## hexagonal NaBC (P6₃/mmc, No. 194)
PBEsol results
ΔEf: -0.03 eV per atom

## hexagonal SnZnAl (P6₃mc, No. 186)
PBEsol results
ΔEf: 0.14 eV per atom

## Rb2SiF2Cl4 (C2/m)
r2SCAN results
ΔEf: -2.32 eV per atom

## cubic In₂NiPd (Fm3̄m, No. 225)
PBEsol results
ΔEf: -0.30 eV per atom

## Zr3W2AlC2 (P3m1)
PBEsol results
ΔEf: -0.26 eV per atom

## monoclinic Al₃Hf₆CN₂ (C2/m, No. 12)
PET-OMAD-S (machine-learned potential) results
ΔEf: -1.01 eV per atom

## tetragonal InCu₂Pd (P4/mmm, No. 123)
HSE06 results
remark: doubtful: it includes the strain energy of another functional's geometry
ΔEf: -0.31 eV per atom

## BaSrAg2P2 (P-3m1)
r2SCAN results
ΔEf: -0.89 eV per atom

## CuInSiSe4 (I-4)
r2SCAN results
ΔEf: -0.54 eV per atom

## tetragonal Zn₂Cu₄Y (I4/mmm, No. 139)
AM05 results
remark: doubtful: it includes the strain energy of another functional's geometry
ΔEf: -0.22 eV per atom

## tetragonal Ru₆TiTa (P4/mmm, No. 123)
r²SCAN+SOC results
ΔEf: -0.20 eV per atom

## tetragonal CuPdSi₂ (P4/mmm, No. 123)
MACE-MPA-0 (machine-learned potential) results
ΔEf: -0.02 eV per atom

## Sr2IrO3 (Immm)
HSE06 results
ΔEf: -1.99 eV per atom

## orthorhombic AgSbSe (Pmn2₁, No. 31)
LDA results
ΔEf: -0.03 eV per atom

## trigonal CuAcTeO₆ (P312, No. 149)
r²SCAN+rVV10 results
ΔEf: -1.88 eV per atom

## Pt3Mg (Pm-3m)
PET-MAD-S 1.6 (machine-learned potential) results
ΔEf: -0.62 eV per atom
expt.: formation enthalpy -178 kJ/mol (at 298 K, by solution calorimetry)

## trigonal BiKS₂ (P3̄m1, No. 164)
r2SCAN results
ΔEf: -0.92 eV per atom

## orthorhombic ZnHg₃SeTe₃ (Pmm2, No. 25)
r²SCAN+SOC results
ΔEf: -0.32 eV per atom

## OsTlCl6 (R-3m)
HSE06 results
ΔEf: -0.66 eV per atom

## triclinic W₃MoS₄Se₄ (P1, No. 1)
r²SCAN+D3(BJ) results
ΔEf: -0.84 eV per atom

## rhombohedral In₅PSb₄ (R3m, No. 160)
rMS-RPBEl results
remark: doubtful: it includes the strain energy of another functional's geometry
ΔEf: -0.10 eV per atom

## monoclinic ZnPb₂HgTe₄ (C2/m, No. 12)
HSE06 results
ΔEf: -0.29 eV per atom

## tetragonal In₂Ag₃PdZr₂ (P4̄m2, No. 115)
HSE06 results
remark: doubtful: it includes the strain energy of another functional's geometry
ΔEf: -0.36 eV per atom

## rhombohedral Nb₃TaC₃ (R3m, No. 160)
optB86b-vdW results
ΔEf: -0.63 eV per atom

## double perovskite NbScBa₂O₆
r2SCAN results
ΔEf: -3.47 eV per atom

## Mg3Pt4Zn (I4/mmm)
PET-OMAD-S (machine-learned potential) results
ΔEf: -0.76 eV per atom

## Li2Sr2PAs (P-6m2)
r2SCAN results
ΔEf: -1.19 eV per atom

## orthorhombic VTi₂ (Cmcm, No. 63)
MACE-MPA-0 (machine-learned potential) results
ΔEf: 0.11 eV per atom

## tetragonal ZnTl₂F₄ (I4/mmm, No. 139)
PBEsol results
ΔEf: -1.96 eV per atom

## orthorhombic Ti₄MgCaO₈ (Amm2, No. 38)
r2SCAN results
ΔEf: -3.14 eV per atom

## CaRuO4F (C2/m)
LDA results
ΔEf: -1.98 eV per atom

## NaLi3Sr2Te4 (Cm)
LDA results
ΔEf: -1.36 eV per atom